Simulation summary

Calculations on gallium-I (-2% uniaxial strain parallel to [010]) with LDA yield a mean atomic volume of 18.5 Å³ per atom. Experiment gives unstrained Ga (Cmce) a volume of 19.59 Å³/atom (diffraction).

Calculations on HfMo3N4 (P-3m1) (-4.5% biaxial strain in the (0001) plane) with SevenNet-0 (machine-learned potential) yield a mean atomic volume of 9.9 Å³ per atom.

Calculations on In2GaAlN4 (Pm) (+1% uniaxial strain along [010]) with PBEsol yield a mean atomic volume of 13.2 Å³ per atom.

With PBEsol, we obtain for cubic RbCdF3 (Pm-3m) a mean atomic volume of 17.2 Å³ per atom.

Calculations on PdIn (P-3m1) with r2SCAN yield a mean atomic volume of 19.6 Å³ per atom.

With PBEsol, we obtain for ordered Sn0.25Ge0.25Si0.5O2 (Cmmm) (under 5 GPa pressure) a mean atomic volume of 9.1 Å³ per atom.

Calculations on TiCoNi2Al2 (Amm2) (+1.6% uniaxial strain parallel to [010]) with EAM (force field) (remark: doubtful: it relaxed to a cell whose proportions differ from the given one's by over 8%) yield a mean atomic volume of 13.7 Å³ per atom.

Calculations on NbSSe (R3m) with optB88-vdW yield a mean atomic volume of 21.5 Å³ per atom.

Calculations on NiVO3 (Cmcm) with MACE-MPA-0 (machine-learned potential) yield a mean atomic volume of 14.3 Å³ per atom.

With LDA, we obtain for ScGe2SbSe5 (P3m1) a mean atomic volume of 22.7 Å³ per atom.

Calculations on ordered Na0.5Li0.5S (P6_3/mmc) with PBEsol yield a mean atomic volume of 19.1 Å³ per atom.

Calculations on cesium magnesium fluoride (Pm-3m) (ε_biax = +1.6% in the (001) plane) with PBEsol yield a mean atomic volume of 14.8 Å³ per atom.